We ran PBEsol on tetragonal Lu4CGa2 (#139) and found that its cell volume per atom is 21.3 Å³/atom.

When chalcopyrite zinc silicon phosphide (-0.8% biaxial strain in the (001) plane) is calculated with PBEsol, the cell volume per atom is 18.6 Å³/atom.

When rhombohedral HgZn4Te5 (#160) is calculated with PET-MAD-S 1.6 (machine-learned potential), the cell volume per atom is 29.8 Å³/atom.

We ran PBEsol on monoclinic Sn3Zn3SeTe5 (#10) and found that its cell volume per atom is 25.9 Å³/atom.

When monoclinic RuCo6 (#12) is calculated with PBEsol, the cell volume per atom is 10.8 Å³/atom.

We ran HSE06 on Ni3Al3Si (R-3m) and found that its cell volume per atom is 12.7 Å³/atom.

We ran HSE06 on Hf4Fe3Rh (P4/mmm) (remark: doubtful) and found that its cell volume per atom is 17.2 Å³/atom.

Measurements on AgGaSe2 (I-42d) find a volume of 24.42 Å³/atom (diffraction). We ran MACE-MPA-0 (machine-learned potential) on orthorhombic AgGaSe2 (AGSe) (#40) and found that its cell volume per atom is 26.2 Å³/atom.

When HfTi5Sn4 (P4/m) is calculated with MACE-MPA-0 (machine-learned potential), the cell volume per atom is 19.6 Å³/atom.

We ran WC on tetragonal LaAgS (#129) and found that its cell volume per atom is 24.9 Å³/atom.

Experimentally, unstrained Cu2ZnGeSe4 (I-42m) has a volume of 21.73 Å³/atom (diffraction). When stannite copper zinc germanium selenide (+2% biaxial strain in the (100) plane) is calculated with LDA, the cell volume per atom is 21.2 Å³/atom.

When cubic Cs2NpI6 (#225) is calculated with sX-LDA, the cell volume per atom is 43.2 Å³/atom.